Simulation summary

Compound; Space group; Case; Functional; Remark; Maximum zone-center phonon frequency (no LO-TO splitting) [cm⁻¹]; measured
ordered Hf0.25Ti0.75O2; P-42m; -; r2SCAN; without LO-TO splitting; 795; -
nickel monoselenide; P6_3mc; -; PBEsol; without LO-TO splitting; 286; -
TlGaPAs; Pmm2; -1% [001] uniaxial strain; PET-MAD-S 1.6 (machine-learned potential); without LO-TO splitting; 307; -
wurtzite indium monoantimonide; P6_3mc; -; PET-OMAD-S (machine-learned potential); without LO-TO splitting; 174; InSb (zinc blende, F-43m): highest zone-centre phonon 180 cm⁻¹ (Raman spectroscopy)
rock-salt TaC; Fm-3m; -; optB86b-vdW; without LO-TO splitting; 551; -
moly disulfide; -; sheet, under an in-plane biaxial strain of -1.2%; PBE; without LO-TO splitting; 464; -
PtS; P42/mmc; -; LDA; without LO-TO splitting; 486; -
4H-germanium; P6_3/mmc; (0001) biaxial strain, ε∥ = +2%, ε⊥ = 0; Tersoff (force field); without LO-TO splitting; 319; unstrained Ge (Fd-3m): highest zone-centre phonon 301 cm⁻¹ (Raman spectroscopy)
SrAs2O6; P-31m; -; PBE; without LO-TO splitting; 703; -
ordered Hf0.5Zr0.5N; P4/mmm; -; PBEsol; without LO-TO splitting; 520; -
barium difluoride; Fm-3m; at the lattice parameters of SrF2; PBE; without LO-TO splitting; 322; unstrained BaF2 (fluorite, Fm-3m): highest zone-centre phonon 240.9 cm⁻¹ (single crystal, 300 K, Raman spectroscopy)
ordered Cd0.5Zn0.5Se; Pmc2_1; -; PET-MAD-S 1.6 (machine-learned potential); without LO-TO splitting; 213; -
L12 HfRh3; -; (001) biaxial strain, ε∥ = -3.6%, ε⊥ = 0; SevenNet-l3i5 (machine-learned potential); without LO-TO splitting; 221; -
chalcopyrite lithium gallium diselenide; -; -; PBEsol; without LO-TO splitting; 343; -
ZrTiWN3; P3m1; -; MACE-MPA-0 (machine-learned potential); without LO-TO splitting; 473; -
InB2N3; Cmc2_1; -; PBEsol; without LO-TO splitting; 1035; -
In2AlN2Sb; Imm2; -; AM05; without LO-TO splitting; 669; -
Li6ZnO4; P42/nmc; +1.5% biaxial strain in the (001) plane; PET-OMAD-S (machine-learned potential); without LO-TO splitting; 676; -
rutile SnO2; P42/mnm; +1% biaxial strain in the (001) plane; MACE-MPA-0 (machine-learned potential); without LO-TO splitting; 690; unstrained SnO2 (rutile, P42/mnm): highest zone-centre phonon 776 cm⁻¹ (B2g Raman)
sodalite-type magnesium monoxide; -; -; PBEsol; without LO-TO splitting; 686; MgO (rocksalt, Fm-3m): highest zone-centre phonon 396.5 cm⁻¹ (single crystal, 295 K, infrared reflectance)
Pb2HfSnO6; Pmm2; -; SevenNet-l3i5 (machine-learned potential); without LO-TO splitting; 689; -
YLuO3; P3m1; -; AM05; without LO-TO splitting; 515; -
GeSi3O8; Immm; +3% biaxial strain in the (010) plane, other dimensions held; PET-OMat-S (machine-learned potential); without LO-TO splitting; 812; -
ordered Ge1.5Si1.5N4; P-6; -1% biaxial strain parallel to (0001); PET-OMAD-S (machine-learned potential); without LO-TO splitting; 991; -
Sc2AlN3; Immm; +1.5% biaxial strain parallel to (001); CHGNet 0.3.0+D3(BJ) (machine-learned potential); without LO-TO splitting; 539; -
IrRhAl; P3m1; -; MACE-MPA-0 (machine-learned potential); without LO-TO splitting; 319; -
MoSSe; -; sheet, +3% biaxial strain in its plane; PET-OMat-S (machine-learned potential); without LO-TO splitting; 417; -
zirconium(III) nitride; P6_3/mmc; -2% [1-100] uniaxial strain; r2SCAN; without LO-TO splitting; 623; -
ferroelectric lithium metatantalate; -; uniaxial ε_[11-20] = +1.5%, ε⊥ = 0; PBE; without LO-TO splitting; 879; -
ordered In0.5Ga0.5N; P-4m2; -; r2SCAN; without LO-TO splitting; 627; -
Cu4As2S; P4/mmm; -; PET-OMat-S (machine-learned potential); without LO-TO splitting; 228; -
ordered Sn0.25Ge0.75; P-4m2; (100) biaxial strain, ε∥ = +2%, ε⊥ = 0; LDA; without LO-TO splitting; 252; -